Simulation summary

[r2SCAN] Ti3Pt3GeSi2 in P-6 (remark: doubtful: it includes the strain energy of another functional's geometry): formation energy = -0.96 eV atom⁻¹
[PET-OMat-S (machine-learned potential)] Ruddlesden-Popper distrontium titanate: V/N = 13.9 Å³/atom; vs observed: volume = 13.58 Å³/atom (diffraction)
[PBEsol] ordered Ta0.2Nb0.8N in P-6m2, hexagonal: V/N = 10.6 Å³/atom
[PBEsol] MoRh in R-3m, rhombohedral, +1% biaxial strain in the (0001) plane: V/N = 14.6 Å³/atom
[PBE0@PBE] LaBrCl2 in Pm, monoclinic, +1.5% uniaxial strain along [100]: calculated Eg (direct) = 6.856 eV
[PBE] moissanite-6H (carborundum): lowest Γ-point phonon frequency excluding acoustic modes (imaginary reported as negative) = 140.9 cm⁻¹, mean clamped-ion dielectric constant = 7.113, static refractive index n(0) averaged over directions = 2.667, birefringence (ne − no) = 0.045; vs observed: electronic permittivity = 6.7 (6H, 300 K), refractive index = 2.67 (α, 6H), size of the birefringence = 0.043 (6-layer polytype, at 589 nm, Thibault's sodium-light value)
[HSE06@PBE] BaZnAsF in P4/nmm, tetragonal: calculated VBM–CBM gap = 0.91 eV
[PBEsol] ordered KTa0.5Nb0.5O3 in Pm, monoclinic: calculated VBM–CBM gap = 1.96 eV; vs observed: KTa0.5Nb0.5O3 (alloy): band gap = 3.6 eV
[PBE] WPt3Si4 in Pm, monoclinic: V/N = 15.3 Å³/atom
[SCAN] Ti3N2O3 in Cmc21, orthorhombic, +1.6% biaxial strain in the (001) plane (remark: doubtful): average electron effective mass = 1.66 mₑ
[PBEsol] ordered Sn0.125Si0.875 in P3m1, trigonal, +2% biaxial strain in the (0001) plane: density of states within about 0.2 eV of the Fermi energy = 0.086 states/eV per atom, E_strained − E_unstrained = 9.658 meV per atom, mean biaxial stress (tension positive) = 3.550 GPa
[PBEsol] CoAuSn8 in C222, orthorhombic (remark: doubtful: the k-mesh, or the interpolation on it, may be too coarse): unit cell dimension a = 6.408 Å, cell length b = 11.31 Å, lattice parameter c = 6.391 Å
[PBE] Hf3GeO8 in Amm2, orthorhombic: calculated VBM–CBM gap = 2.50 eV
[PW91] HfTiO4 in Cm, +3% biaxial strain in the (010) plane (remark: doubtful): directionally averaged hole effective mass (harmonic mean) = 4.029 mₑ
[LDA] Al5BN3P3 in Cm, monoclinic, at 12 GPa: V/N = 11.7 Å³/atom
[GLLB-SC] PtSSe, 2D slab (remark: doubtful): average electron effective mass = 0.46 mₑ
[AM05] Zn4SiS6 in Cc: formation energy = -0.66 eV atom⁻¹
[PBE] Sb in I41/amd: V/N = 30.2 Å³/atom; vs observed: Sb (R-3m): volume = 30.14 Å³/atom (diffraction)
[revPBE] YLuO3 in R-3c, rhombohedral (remark: doubtful: it includes the strain energy of another functional's geometry): formation energy = -3.37 eV atom⁻¹
[TPSS] SnAsBr in P3m1, trigonal: average electron effective mass = 0.37 mₑ
[PBE+U] CsRb2CrO3 in P213: highest spin magnetic moment among all atomic sites = 2.840 μ_B
[MACE-MPA-0 (machine-learned potential)] WTeSe, 2D slab: formation energy = -0.30 eV atom⁻¹
[PBE0] GaAl2Sb3 in I-4m2, tetragonal, +0.5% uniaxial strain along [001]: calculated Eg (direct) = 2.089 eV
[WC] zinc-blende tantalum monocarbide: density of states within about 0.2 eV of the Fermi energy = 0.364 states/eV per atom, average Fermi velocity = 6.876 10⁵ m/s, arithmetic mean of the Voigt and Reuss shear moduli = 82.06 GPa, E_VRH = 220.6 GPa, total energy with respect to the NaCl-type structure = 599.2 meV per atom; vs observed: TaC (B1, Fm-3m): shear modulus = 220 GPa (300 K); TaC (Fm-3m): Young's modulus = 579 GPa
[PBE] ordered PtGe0.25Si0.75 in Pm, monoclinic, at 16 GPa: V/N = 14.6 Å³/atom
[rev-vdW-DF2] AlBNAs in P3m1, trigonal, on the lattice of AlBNP: nearest-neighbor distance averaged over all atoms = 1.964 Å, average nearest-neighbor distance at the 3-coordinate As site = 2.307 Å
[GFN1-xTB (tight binding)] 1T-PtS2 in P-3m1 (remark: without LO-TO splitting): highest-frequency Γ mode without LO–TO splitting = 255 cm⁻¹; vs observed: PtS2 (P-3m1): highest zone-centre phonon = 343 cm⁻¹ (film, Raman)
[PET-OMAD-S (machine-learned potential)] PtAuNi2Si2 in P3m1, -1.5% biaxial strain in the (0001) plane, other dimensions held: E_strained − E_unstrained = 8.457 meV per atom, mean biaxial stress (tension positive) = -6.903 GPa
[LDA] ordered Ga1.5Al1.5N2As in Pmm2, orthorhombic, +1% uniaxial strain along [010]: calculated VBM–CBM gap = 0.00 eV
[LDA+SOC] HfWN2 in P-6m2, at 4 GPa: calculated VBM–CBM gap = 0.00 eV
[PBE] ordered CuAlSe1.5Te0.5 in C2, monoclinic, -0.8% uniaxial strain along [100]: average electron effective mass = 0.11 mₑ
[PBE] Mg13Tm2Ni4Pb4 in I-42m, tetragonal: V/N = 21.9 Å³/atom